We ran r²SCAN on Be3GePN5 in P1, no. 1 (temperature: 300) and found that its c-axis phonon thermal conductivity κph at T = 300 K (Boltzmann transport equation, r²SCAN meta-GGA) is 69.18 W/(m·K). When AlAsO4 in I41md, no. 109 (temperature: 300, grain: 20) is calculated with r²SCAN, the c-axis phonon thermal conductivity κph at T = 300 K (Boltzmann transport equation, r²SCAN meta-GGA) is 30.92 W/(m·K). When AgAl2SbTe2 in I-4m2, no. 119 (temperature: 300) is calculated with r2SCAN+rVV10, the c-axis phonon thermal conductivity κph at T = 300 K (Boltzmann transport equation, r²SCAN meta-GGA) is 1.34 W/(m·K). We ran r²SCAN on Yb2OsH6 in Fm-3m, no. 225 (temperature: 300) and found that its c-axis phonon thermal conductivity κph at T = 300 K (Boltzmann transport equation, r²SCAN meta-GGA) is 8.97 W/(m·K). We ran r²SCAN on calcite-type ScBO3 (temperature: 300) and found that its c-axis phonon thermal conductivity κph at T = 300 K (Boltzmann transport equation, r²SCAN meta-GGA) is 17.14 W/(m·K). Measurements on it find a thermal conductivity of 23 W/(m K) (along c, 300 K, absolute steady-state longitudinal heat flow). We ran r²SCAN on CuHgZnGaTe4 in I-4, no. 82 (temperature: 300) and found that its c-axis phonon thermal conductivity κph at T = 300 K (Boltzmann transport equation, r²SCAN meta-GGA) is 2.33 W/(m·K). We ran r²SCAN on CaCdHf2O6 in R3 (temperature: 300) and found that its c-axis phonon thermal conductivity κph at T = 300 K (Boltzmann transport equation, r²SCAN meta-GGA) is 5.61 W/(m·K). When Sc2GeS5 in Imm2, no. 44 (temperature: 300) is calculated with r²SCAN, the c-axis phonon thermal conductivity κph at T = 300 K (Boltzmann transport equation, r²SCAN meta-GGA) is 4.96 W/(m·K). We ran r²SCAN on Pt2IrTeSe5 in Pm (temperature: 300) and found that its c-axis phonon thermal conductivity κph at T = 300 K (Boltzmann transport equation, r²SCAN meta-GGA) is 4.62 W/(m·K). We ran r²SCAN on Ga4SnO8 in C2/m, no. 12 (temperature: 300) and found that its c-axis phonon thermal conductivity κph at T = 300 K (Boltzmann transport equation, r²SCAN meta-GGA) is 11.71 W/(m·K). We ran r2SCAN+rVV10 on β-SiC (temperature: 300) and found that its c-axis phonon thermal conductivity κph at T = 300 K (Boltzmann transport equation, r²SCAN meta-GGA) is 501.21 W/(m·K). Measurements on SiC (F-43m) find a thermal conductivity of 5 W/(cm K) (β (cubic, 3C)). When ZnBeS2 in P-4m2, no. 115 (temperature: 300) is calculated with r²SCAN, the c-axis phonon thermal conductivity κph at T = 300 K (Boltzmann transport equation, r²SCAN meta-GGA) is 20.74 W/(m·K). We ran r²SCAN on ZrSiO4 in I41/amd, no. 141 (temperature: 300) and found that its c-axis phonon thermal conductivity κph at T = 300 K (Boltzmann transport equation, r²SCAN meta-GGA) is 23.76 W/(m·K). Measurements on it find a thermal conductivity of 4.05 W/(m K) (zircon, single crystal, along c, 311 K, natural mineral, high vacuum apparatus). We ran r2SCAN+rVV10 on InAlP2 in I-42d (temperature: 300) and found that its c-axis phonon thermal conductivity κph at T = 300 K (Boltzmann transport equation, r²SCAN meta-GGA) is 27.99 W/(m·K). When chalcopyrite ZnGeN2 (temperature: 300, grain: 20) is calculated with r²SCAN, the c-axis phonon thermal conductivity κph at T = 300 K (Boltzmann transport equation, r²SCAN meta-GGA) is 69.26 W/(m·K). When LuInO3 in R-3, no. 148 (temperature: 300) is calculated with r²SCAN, the c-axis phonon thermal conductivity κph at T = 300 K (Boltzmann transport equation, r²SCAN meta-GGA) is 11.26 W/(m·K). We ran r²SCAN on MgSc(CN2)N in R3m (temperature: 300) and found that its c-axis phonon thermal conductivity κph at T = 300 K (Boltzmann transport equation, r²SCAN meta-GGA) is 10.69 W/(m·K). We ran r²SCAN on Cs2ZrBi2 in Ibam (temperature: 300) and found that its c-axis phonon thermal conductivity κph at T = 300 K (Boltzmann transport equation, r²SCAN meta-GGA) is 1.06 W/(m·K). When AlF3 in Im-3, no. 204 (temperature: 300, grain: 1) is calculated with r²SCAN, the c-axis phonon thermal conductivity κph at T = 300 K (Boltzmann transport equation, r²SCAN meta-GGA) is 15.13 W/(m·K). Measurements on AlF3 (phase not stated) find a thermal conductivity of 0.31 W/(m K) (cross-plane, 0.194-0.544 um film on sapphire). When Sc2TeO6 in P42/mnm, no. 136 (temperature: 300) is calculated with r²SCAN, the c-axis phonon thermal conductivity κph at T = 300 K (Boltzmann transport equation, r²SCAN meta-GGA) is 18.67 W/(m·K) and the increase in κL from natural abundance to isotopically pure at 300 K in r2SCAN is 1.5 %. When 2H-CuAlO2 (temperature: 300) is calculated with r²SCAN, the c-axis phonon thermal conductivity κph at T = 300 K (Boltzmann transport equation, r²SCAN meta-GGA) is 81.16 W/(m·K). Experiment gives CuAlO2 (delafossite, R-3m) a thermal conductivity of 3.5 W/(m K) (298 K). When CuAlTe2 in P-4m2 (temperature: 300) is calculated with r²SCAN, the c-axis phonon thermal conductivity κph at T = 300 K (Boltzmann transport equation, r²SCAN meta-GGA) is 10.65 W/(m·K). As measured, CuAlTe2 (chalcopyrite, I-42d) has a thermal conductivity of 0.032 W/(cm K), or 3.2 W/(m K). We ran r2SCAN+rVV10 on LiGaGe2P4 in I-42m, no. 121 (temperature: 300) and found that its c-axis phonon thermal conductivity κph at T = 300 K (Boltzmann transport equation, r²SCAN meta-GGA) is 28.29 W/(m·K) and its gain in phonon thermal conductivity at 300 K on removing isotope scattering (r2SCAN with a dispersion correction) is 6.4 %. We ran r²SCAN on anatase-type SnO2 in I41/amd (temperature: 300) and found that its c-axis phonon thermal conductivity κph at T = 300 K (Boltzmann transport equation, r²SCAN meta-GGA) is 17.97 W/(m·K). In the lab, SnO2 (P42/mnm) shows a thermal conductivity of 98 W/(m K) (along c, 300 K).